{"formula": "HfRe2", "sg": "P63/mmc", "xc": "r²SCAN", "mass per unit volume [g/cc]": 17.83, "ΔE vs. competing phases [meV per atom]": -127, "energy of cohesion [eV per atom]": 7.59, "total DOS at the Fermi energy [per eV per atom]": 0.67}
{"formula": "orthorhombic CaZrO3", "sg": "Pnma, no. 62", "xc": "HSE", "formation energy from the elements [eV per atom]": -3.42, "experimental value": "formation enthalpy = -1766.9 kJ/mol (298 K)"}
{"formula": "V2SnC MAX phase", "sg": "P63/mmc", "xc": "r²SCAN", "G-modulus [GPa]": 80, "Young's modulus [GPa]": 201}
{"formula": "tetragonal ordered FeGa0.25Al0.75", "sg": "I4/mmm, no. 139", "xc": "r²SCAN", "average volume per atom [Å³ per atom]": 12.8}
{"formula": "MgCuGa", "sg": "Amm2", "xc": "r²SCAN", "mass per unit volume [g/cc]": 5.64, "ΔE vs. competing phases [meV per atom]": 47, "energy of cohesion [eV per atom]": 2.99, "total DOS at the Fermi energy [per eV per atom]": 0.26}
{"formula": "rhombohedral SrNi4O8", "sg": "R-3m, no. 166", "case": "(0001)-oriented surface", "xc": "r2SCAN+U", "specific surface energy [J/m²]": 0.82}
{"formula": "tetragonal Sc4TiN4", "sg": "I4/m, no. 87", "xc": "r²SCAN", "average volume per atom [Å³ per atom]": 12.3}
{"formula": "Ga2MoO6", "sg": "Pbcn", "xc": "r2SCAN+rVV10", "mass per unit volume [g/cc]": 6.05, "ΔE vs. competing phases [meV per atom]": 34, "energy of cohesion [eV per atom]": 5.33}
{"formula": "tetragonal Hf3Zr2Si4", "sg": "P4_12_12, no. 92", "case": "(210)-oriented surface", "xc": "r²SCAN", "specific surface energy [J/m²]": 2.17}
{"formula": "orthorhombic RbMgAsO4·6H2O", "sg": "Pmn2_1, no. 31", "xc": "HSE06+D3", "average volume per atom [Å³ per atom]": 9.7}
{"formula": "tetragonal ZrNi2B2", "sg": "I4/mmm, no. 139", "case": "(112)-oriented surface, without spin polarization", "xc": "r²SCAN", "work function [eV]": 4.44}
{"formula": "orthorhombic La2Zr2O7", "sg": "Cmc2_1, no. 36", "xc": "HSE", "average volume per atom [Å³ per atom]": 14.8, "experimental value": "La2Zr2O7 (Fd-3m): volume = 14.35 Å³/atom (diffraction)"}
{"formula": "tetragonal Zr5Al3", "sg": "I4/mcm, no. 140", "case": "(111)-oriented surface", "xc": "r²SCAN", "work function [eV]": 3.86, "experimental value": "Zr5Al3 (phase not stated): work function = 3 eV (1550 K, approximate)"}
{"formula": "tetragonal TaNi6Ga", "sg": "P4/mmm, no. 123", "case": "(113)-oriented surface, without spin polarization", "xc": "GGA-PBEsol", "specific surface energy [J/m²]": 2.55}
{"formula": "orthorhombic V20PdSi4C7", "sg": "Cmm2, no. 35", "case": "(011)-oriented surface", "xc": "r²SCAN", "specific surface energy [J/m²]": 2.51}
{"formula": "RhGe15Te8Se8", "sg": "P1", "xc": "r²SCAN", "formation energy from the elements [eV per atom]": -0.08}
{"formula": "monoclinic Lu7ScW8O32", "sg": "C2, no. 5", "xc": "r2SCAN+U", "K0 [GPa]": 172}
{"formula": "orthorhombic Zr2CuGe4", "sg": "Cmcm, no. 63", "xc": "r2SCAN+rVV10", "equilibrium crystal shape (ECS) elongation": 1.07, "Wulff shape flatness": 1.04, "relative area of the most exposed facet family in the Wulff construction [%]": 25, "area-weighted mean surface energy from the Wulff construction [J/m²]": 1.676, "E_f of a 5 nm nanoparticle [eV per atom]": -0.369, "ECS sphericity": 0.95}
{"formula": "hexagonal MoSe2", "sg": "P6_3/mmc, no. 194", "xc": "HSE06+D3", "formation energy from the elements [eV per atom]": -0.76, "experimental value": "formation enthalpy = -234.2 kJ/mol (powder, 298.15 K, fluorine-combustion calorimetry)"}
{"formula": "orthorhombic SrTi2O5", "sg": "Cmcm, no. 63", "xc": "r²SCAN", "net magnetization [μ_B/atom]": 0.00}
{"formula": "orthorhombic Ba24Sr11CaO36", "sg": "Pmm2, no. 25", "case": "(110)-oriented surface", "xc": "r²SCAN", "specific surface energy [J/m²]": 0.44}
{"formula": "monoclinic MgZn2Te3", "sg": "Cc, no. 9", "xc": "r²SCAN", "formation energy from the elements [eV per atom]": -0.72}
{"formula": "orthorhombic Nd2Te5", "sg": "Cmcm, no. 63", "xc": "r2SCAN+D4", "formation energy from the elements [eV per atom]": -1.31}
{"formula": "trigonal Ti2Ta3Mo4", "sg": "P-3m1, no. 164", "case": "(11-20)-oriented surface", "xc": "r²SCAN", "specific surface energy [J/m²]": 2.55}
{"formula": "orthorhombic LaNiGa2", "sg": "Cmmm, no. 65", "case": "(001)-oriented surface, without spin polarization", "xc": "r²SCAN", "specific surface energy [J/m²]": 1.24}
{"formula": "rhombohedral TbBr", "sg": "R-3m, no. 166", "case": "without spin polarization", "xc": "r2SCAN+D4", "mass per unit volume [g/cc]": 6.38, "total DOS at the Fermi energy [per eV per atom]": 1.652}
{"formula": "RbVO3", "sg": "Pbcm", "xc": "r²SCAN", "mass per unit volume [g/cc]": 3.56, "ΔE vs. competing phases [meV per atom]": -20, "energy of cohesion [eV per atom]": 5.33}
{"formula": "LaPt2Si2", "sg": "P4/nmm", "case": "(102) surface", "xc": "r²SCAN", "specific surface energy [J/m²]": 1.40}
{"formula": "triclinic Mg7FeVMo15O56", "sg": "P1, no. 1", "xc": "r2SCAN+U", "average volume per atom [Å³ per atom]": 15.0}
{"formula": "orthorhombic Zr4SnC2", "sg": "Cmcm, no. 63", "xc": "r²SCAN", "equilibrium crystal shape (ECS) elongation": 1.06, "Wulff shape flatness": 1, "relative area of the most exposed facet family in the Wulff construction [%]": 46, "area-weighted mean surface energy from the Wulff construction [J/m²]": 1.699, "E_f of a 5 nm nanoparticle [eV per atom]": -0.541, "ECS sphericity": 0.90}
{"formula": "SrAg2Se2", "sg": "P-3m1", "xc": "r2SCAN+rVV10", "mass per unit volume [g/cc]": 6.29, "ΔE vs. competing phases [meV per atom]": 12, "energy of cohesion [eV per atom]": 3.75}
{"formula": "orthorhombic TeF4", "sg": "P2_12_12_1, no. 19", "xc": "r²SCAN", "G-modulus [GPa]": 8, "Young's modulus [GPa]": 19}